DFT results

crystal & symmetry & case & method & result & expt. \\
\hline
wurtzite-derived BeSiN2 & - & - & diffusion Monte Carlo on cohesion (with LDA's fixed nodes) & DMC cohesive energy 5.87 eV/atom & - \\
LaMg2H7 & P41212 & (103) surface & r2SCAN & surface energy 0.7 J m-2 & - \\
orthorhombic Mn5CP2 & Pbam & - & r2SCAN+rVV10 & theoretical density 6.47 g/cc; signed distance to the hull of all other phases (positive above) 75 meV/atom; cohesive energy 4.40 eV/atom; DOS at the Fermi level 0.45 per eV per atom & - \\
strontianite (SrCO3) & Pnma & (101) surface plane & r2SCAN & ionization potential 5.5 eV & - \\
layered Li2MnO3 & - & - & r2SCAN+U & formation energy -2.2 eV/atom & formation enthalpy -1230 kJ/mol (powder, quoted experimental value) \\
orthorhombic Sc2Te2Se & Immm & - & r2SCAN+rVV10 & formation energy -1.6 eV/atom & - \\
monoclinic Cu3O2(BO3) & P21/c & - & HSE06 & calculated Eg 1.4 eV & - \\
tetragonal NpZrO4 & I41/amd & - & HSE06 & maximum local moment m_max 2.66 Bohr magnetons; μ_0M_s 0.00 T; energy of the lowest non-ferromagnetic order relative to the ferromagnetic state -9 meV per magnetic atom & - \\
Na4Li2Co2O5 & P42/mnm & - & HSE06 & calculated smallest valence-to-conduction band separation at the same k-point 3.25 eV; theoretical density 2.87 g/cc; signed distance to the hull of all other phases (positive above) 146 meV/atom & - \\
Co2HfSnO6 & P-3m1 & - & r2SCAN+U+rVV10 & maximum local moment m_max 2.49 Bohr magnetons; μ_0M_s 0.00 T; absolute value of the spin polarization at EF 0.00 %; energy of the lowest non-ferromagnetic order relative to the ferromagnetic state -83 meV per magnetic atom & - \\
TiSeF8 & Immm & - & r2SCAN+rVV10 & theoretical density 3.64 g/cc; signed distance to the hull of all other phases (positive above) 235 meV/atom; cohesive energy 3.98 eV/atom & - \\
monoclinic LaTaCuSi & C2/m & - & r2SCAN & formation energy -0.4 eV/atom & - \\